3R delafossite YCuO2: calculated and measured properties

Lattice constant c. Calculations give 16.93 Å with GGA-PBEsol, 17.12 Å with GGA-PBE, 17.06 Å with r2SCAN meta-GGA and 17.12 Å with HSE06 hybrid DFT. Experiment gives 17.136 Å (delafossite) and 17.13 Å (3-layer polytype, powder).

Lattice constant a. Calculations give 3.531 Å with r2SCAN meta-GGA, 3.512 Å with GGA-PBEsol, 3.522 Å with HSE06 hybrid DFT and 3.552 Å with GGA-PBE. Experiment gives 3.533 Å (delafossite) and 3.53 Å (3-layer polytype, powder).